Task: estimate the PET-OMAD-S (machine-learned potential) result for Ca$_{2}$Ti$_{2}$SnSiO$_{10}$ (space group C2) (biaxially strained by +0.75% in the (010) plane) (remark: without LO-TO splitting).
Answer: maximum zone-center phonon frequency (no LO-TO splitting) 897 cm-1

Q: What does LDA give for Ba$_{2}$MgCa (space group Imm2)?
A: The electronic density of states near the Fermi level (within about 0.4 eV) is 1.134 states/eV per atom.

Task: estimate the r2SCAN+D3(BJ) result for Hf$_{2}$ZrTiS$_{4}$Se$_{4}$ (space group P1).
Answer: D$_{calc}$ 5.642 g/cc, average distance from each atom to its closest neighbor 2.529 Å, cell parameter a 7.018 Å, lattice parameter b 7.020 Å, unit-cell edge length c 7.300 Å and avg. distance from Zr to its 6 NNs 2.615 Å

Task: estimate the optB88-vdW result for lutetium(III) sulfide (Lu$_{2}$S$_{3}$) (space group C2/c).
Answer: cell volume per atom 23.6 Å^3/atom

Q: What does HSE06 give for ordered Ge$_{0.125}$Si$_{0.875}$ (space group P$\bar{4}$3m) (+2.4% [111] uniaxial strain)?
A: The calculated band gap E$_{g}$ is 0.90 eV.

Task: estimate the r²SCAN result for ScGaN2 (space group P4/nmm) (on the lattice of ScAlN2).
Answer: average distance from each atom to its closest neighbor 2.044 Å and mean distance d$_{avg}$ of the 6 nearest atoms from the Ga site 2.132 Å

Q: What does r2SCAN+rVV10 give for iron diantimonide (FeSb$_{2}$) (space group I4/mcm)?
A: The electronic density of states near the Fermi level (within about 0.2 eV) is 0.453 states/eV per atom, the spin polarisation in the vicinity of the Fermi level is -24.61 % and the highest spin magnetic moment among all atomic sites is 2.816 μB.

Q: What does PET-MAD-S 1.6 (machine-learned potential) give for Au2CdSnS3Se (space group Cm) (on the lattice of Ag2CdSnS3Se) (remark: without LO-TO splitting)?
A: The maximum zone-center phonon frequency (no LO-TO splitting) is 341 cm-1.

Q: What does r²SCAN give for CuAg2SnSe4 (space group I-4)?
A: The electronic density of states near the Fermi level (within about 0.2 eV) is 0.625 states/eV per atom.

Q: What does PET-OMat-S (machine-learned potential) give for Y$_{2}$FeZnC (space group P4/mmm) (+1.2% [110] uniaxial strain) (remark: without LO-TO splitting)?
A: The maximum zone-center phonon frequency (no LO-TO splitting) is 722 cm-1.

Task: estimate the PET-OMAD-S+D3(BJ) (machine-learned potential) result for HgZn$_{4}$SSe$_{4}$ (space group I$\bar{4}$m2).
Answer: cell volume per atom 22.1 Å^3/atom

Q: What does N12 give for IrAsSe (space group P2$_{1}$3)?
A: The cell volume per atom is 17.3 Å^3/atom.

Q: What does SevenNet-l3i5 (machine-learned potential) give for K3AuO2 (space group Ibam) (remark: without LO-TO splitting)?
A: The maximum zone-center phonon frequency (no LO-TO splitting) is 408 cm-1.

Task: estimate the HSE06 result for SrNiTeO$_{6}$ (space group P312) (biaxially strained by +3.6% in the (0001) plane).
Answer: calculated band gap E$_{g}$ 2.87 eV

Q: What does PBEsol give for ordered Sn$_{0.125}$Ge$_{0.875}$ (space group I$\bar{4}$2m) (remark: without LO-TO splitting)?
A: The maximum zone-center phonon frequency (no LO-TO splitting) is 276 cm-1.
Experiment gives Sn0.125Ge0.875 (alloy, diamond cubic, biaxially strained, Fd-3m) a highest zone-centre phonon of 291.1 cm⁻¹ (film, 300 K, Raman spectroscopy).

Task: estimate the HSE06 result for LaTi$_{2}$Zn (space group P4mm).
Answer: cell volume per atom 20.8 Å^3/atom